Calculated properties

Crystal	Space group	Case	Method	Remark	Result	experiment
LiBrF4	I-4	-	r2SCAN	-	bulk modulus 13 GPa	-
BaCuSn2	R-3m	-	LDA	-	density of states within about 0.2 eV of the Fermi level 0.322 states/eV per atom; mean Fermi velocity 6.827 10⁵ m/s	-
K4IClBr2	I-4	(001) in-plane biaxial strain of +0.75%	HSE06	-	calculated smallest direct gap 4.981 eV	-
LiRhS2	P-3m1	-	LDA	-	calculated band gap 0.70 eV	-
Fe3GaAl2	P4/mmm	-	HSE06	doubtful: it relaxed to a cell whose proportions differ from the given one's by over 8%	lowest optical phonon at the zone centre (negative if imaginary) 111.8 cm⁻¹	-
Sr2CdO3	Immm	-	r2SCAN0	-	calculated band gap 4.41 eV	-
CdZn3Se3Te	R3m	in the MgZn3Se3Te lattice	PET-MAD-S 1.6 (machine-learned potential)	-	lowest optical phonon at the zone centre (negative if imaginary) 31.18 cm⁻¹	-
TiNb2CN2	I4/mmm	-	WC	-	density of states within about 0.2 eV of the Fermi level 0.352 states/eV per atom	-
hexagonal WSi2	P6222	+0.8% uniaxial strain along [11-20]	PET-MAD-S 1.6 (machine-learned potential)	-	energy relative to the unstrained cell 1.053 meV/atom; uniaxial stress, positive in tension 3.107 GPa	-
BaMgIn3	I-4m2	-	mBEEF	-	density of states within about 0.2 eV of the Fermi level 0.324 states/eV per atom	-
Sr3Ca3SnS8	R-3m	+3% [11-20] uniaxial strain	HSE06	-	calculated smallest direct gap 2.029 eV	-
MgHg2ZnSeTe3	Cm	-	PET-OMat-S (machine-learned potential)	-	formation energy -0.44 eV per atom	-
In2Ga3Al2P7	R3m	-	PET-MAD-S 1.6 (machine-learned potential)	-	formation energy -0.51 eV per atom	-
Li3CuCl4	R3m	-	PBEsol	-	elastic constant C13 21.53 GPa; elastic constant C33 48.67 GPa; elastic constant C44 7.02 GPa; Poisson's ratio (Hill average) 0.373; longitudinal speed of sound in a polycrystal 4.293 km/s; transverse speed of sound in a polycrystal 1.932 km/s	-
Fe2Co	P-3m1	under biaxial strain of +3% in the (0001) plane, other dimensions fixed	PBEsol	-	density of states within about 0.2 eV of the Fermi level 0.446 states/eV per atom; spin polarisation near the Fermi level -22.76 %; largest spin moment on one atom 2.748 μB; energy relative to the unstrained cell 30.92 meV/atom; mean in-plane stress, positive in tension 13.83 GPa	-
Co2B	I4/mcm	at 8 GPa	r2SCAN	-	net magnetic moment 0.87 μB per atom	Co2B (I4/mcm) at ambient pressure: saturation moment per atom = 0.5222 μB (single crystal, easy-axis spontaneous magnetization from Arrott-Belov plots)